Computed values

[DFT (PBEsol)] B20 MnSi [P213], at 5 GPa: V/N = 10.9 Å³ per atom [experiment: MnSi (P213) at ambient pressure: volume 11.82 Å³/atom (diffraction)]
[DFT (PBEsol)] orthorhombic HgMg2SSe2 [Cmc2_1]: V/N = 25.8 Å³ per atom
[DFT (r2SCAN)] trigonal Hf6NO [P-3], -1% biaxial strain in the (0001) plane: V/N = 17.0 Å³ per atom
[DFT (PBEsol)] tetragonal GaMn6Ge [P4/mmm], -2% biaxial strain in the (100) plane: V/N = 11.8 Å³ per atom
[hybrid DFT (HSE06)] monoclinic Al4Ga2InSc3N10 [C2]: V/N = 12.2 Å³ per atom
[PET-OMat-S (machine-learned potential)] orthorhombic NiPt2Co3Fe2 [Amm2]: V/N = 12.4 Å³ per atom
[rev-vdW-DF2] rhombohedral V3ZrSe8 [R-3m]: V/N = 21.6 Å³ per atom
[MACE-MPA-0 (machine-learned potential)] trigonal NbTaHf5C3 [P3m1]: V/N = 16.5 Å³ per atom
[r2SCAN-L] tetragonal ZrAgNO [P4/mmm], at 10 GPa: V/N = 11.8 Å³ per atom
[MACE-MPA-0 (machine-learned potential)] Ruddlesden-Popper Zr3Ba4S10 [I4/mmm]: V/N = 26.7 Å³ per atom
[DFT (PBEsol)] monoclinic BiSn2Pd8 [C2/m]: V/N = 16.5 Å³ per atom
[DFT (PBEsol)] orthorhombic CuSc3O [Cmcm]: V/N = 15.6 Å³ per atom
[PET-OMAD-S (machine-learned potential)] orthorhombic ScY2LaP4 [Imma], -2.25% biaxial strain in the (001) plane: V/N = 21.8 Å³ per atom
[DFT (r2SCAN)] trigonal Sn6AgNi [P-3]: V/N = 24.1 Å³ per atom
[DFT (PBEsol)] La2RhCuB2N2 [P-4m2]: V/N = 13.4 Å³ per atom
[DFT (PBEsol)] In2Ga2BAs5 [Cm], +1% uniaxial strain along [100]: V/N = 22.7 Å³ per atom